1. Cs2SiF6 (Fm-3m, no. 225): DFT (PBEsol) lowest zone-center optical phonon frequency (negative if imaginary) 63.09 cm⁻¹, orientationally averaged electronic relative permittivity ε_r,∞ 2.059, direction-averaged n(0) 1.435, n_e − n_o 0.000; vs experimental value: refractive index 1.39 (at 589.3 nm)
2. GeSi6C (Amm2, no. 38): PET-MAD-S 1.6 (machine-learned potential) atomic volume 17.6 Å3/atom
3. Ni2CoSn (F-43m): rev-vdW-DF2 density of states within about 0.2 eV of the Fermi energy 1.502 states/eV per atom, ⟨v_F⟩ 1.850 10⁵ m/s, spin polarization ratio near the Fermi energy -49.42 %, maximum spin magnetic moment on a single atom 0.655 μB
4. pyrite-type GeN2, biaxial ε_∥ = +1%, (001) plane: GW (G0W0 from PBEsol) computed band gap 3.51 eV
5. Zr4GaB (P4/mcc, no. 124), at 5 GPa: DFT (r2SCAN) atomic volume 17.7 Å3/atom
6. PbFe2Cl6 (P-31m, no. 162): DFT (r2SCAN) theoretical density 4.006 g/cm³, mean nearest-neighbour (NN) spacing 2.513 Å, lattice parameter a 6.384 Å, cell length c 6.242 Å, mean distance d_avg of the 6 nearest atoms from the Fe site 2.464 Å
7. C24H20ClNO2S2 (P-1, no. 2): mTASK (remark: doubtful) hole eff. mass (directional harmonic avg.) 7.748 m_0
8. Zn3SnHg2S6 (P1), -3.6% uniaxial strain along [100]: GLLB-SC computed lowest direct band-gap energy E_dir 1.607 eV